DFT results

[LDA] Cl (C2/m) (remark: doubtful: it includes the strain energy of another functional's geometry): energy relative to the P21/c structure = 23.61 meV/atom
[HSE12s+SOC] GaCdBi2 (Fm-3m) (remark: without LO-TO splitting): highest zone-center phonon frequency = 74 cm⁻¹
[B1WC] Pb2AgCuS2F2 (P-4m2): onset of strong absorption (10 per μm) = 2.664 eV, reflectance at 589 nm = 24.57 %, refractive index at 589 nm = 2.966, extinction coefficient at 589 nm = 0.000, refractive index at 193 nm = 2.404, extinction coefficient at 193 nm = 1.637
[PBEsol] Cd3Be2Se4Te (R3m): volume = 24.6 Å³ per atom
[PBEsol+DMFT] V2Fe3Co (P6_3/mmc): largest lasting moment of a d shell in the paramagnet = 0.480 μB, largest instantaneous moment of a d shell = 1.945 μB, mass enhancement of the quasiparticles = 1.562
[PBEsol] Ag3PSe4 (P-43m): density of states within about 0.2 eV of the Fermi level = 0.197 states/eV per atom
[PET-OMat-S (machine-learned potential)] Pt2NiCu9 (Cmmm), +3% biaxial strain in the (001) plane: volume = 12.6 Å³ per atom
[r2SCAN+rVV10] Sr2CoO3Cl (P4/nmm), spins alternating (100) planes (remark: doubtful: the run may have ended in a false, metastable or unconverged electronic or spin state): theoretical band gap = 0.00 eV
[MS1] HfV3 (P4/nmm): density of states within about 0.2 eV of the Fermi level = 1.508 states/eV per atom
[PBEsol] SrPtH4 (Immm): transverse speed of sound in a polycrystal = 1.727 km/s, elastic Debye temperature = 252.3 K
[PBEsol] La2Au2CuPt3 (Cm), +2.4% biaxial strain in the (001) plane, other dimensions held (remark: doubtful): density of states within about 0.2 eV of the Fermi level = 0.363 states/eV per atom
[HSE06] Au8Ag3 (C2/m), -3% biaxial strain in the (001) plane: density of states within about 0.4 eV of the Fermi level = 0.222 states/eV per atom
[r2SCAN] Zn2GeVP4 (I-4): density of states within about 0.2 eV of the Fermi level = 0.163 states/eV per atom, spin polarisation near the Fermi level = 100 %, largest spin moment on one atom = 1.101 μB
[HSE06] CaPtO3 (P6_3mc): theoretical band gap = 3.74 eV
[LDA] HfOs4Zn2Ge (P4/mmm) (remark: doubtful: it includes the strain energy of another functional's geometry): formation energy = 0.01 eV per atom
[PET-OMat-S (machine-learned potential)] Mg2Hg2S3Te (Pmmm): volume = 22.2 Å³ per atom
[WC] CoPd2 (Immm), +2.25% biaxial strain in the (001) plane: net magnetic moment = 0.89 μB per atom
[optPBE-vdW] S (I4/mmm), at 2 GPa (remark: without LO-TO splitting): highest zone-center phonon frequency = 705 cm⁻¹ [experimental value: S (orthorhombic (rhombic), Fddd) at ambient pressure: highest zone-centre phonon = 473 cm⁻¹ (polycrystal, 300 K, Raman-active Ag internal mode, Raman scattering)]
[PBEsol] TaAs2PO10 (Fmmm), at 8 GPa: theoretical smallest direct gap = 1.142 eV
[PBEsol] Ca2SbPO6 (Cmcm): volume = 15.1 Å³ per atom
[PBEsol] WAu5 (P-62m), +2.4% biaxial strain in the (0001) plane, other dimensions held: reflectance at 589 nm = 49.25 %, refractive index at 589 nm = 3.764, extinction coefficient at 589 nm = 2.641, refractive index at 193 nm = 1.188, extinction coefficient at 193 nm = 1.917
[PBEsol] Dy2Si2O7 (C2/m): volume = 13.0 Å³ per atom [experimental value: Dy2Si2O7 (P-1): volume = 12.03 Å³/atom (293 K, diffraction)]
[MACE-MPA-0 (machine-learned potential)] Mn2Ti3GaS8 (R-3m), on the lattice of Mn2Cr3GaS8: shear modulus (Hill average) = 31.72 GPa, Young's modulus (Hill average) = 84.90 GPa, elastic constant C11 = 126.1 GPa, elastic constant C12 = 58.26 GPa, elastic constant C13 = 68.41 GPa, elastic constant C33 = 150.7 GPa
[rev-vdW-DF2] TlNbOBr4 (C2), -0.8% biaxial strain in the (010) plane: theoretical band gap = 1.02 eV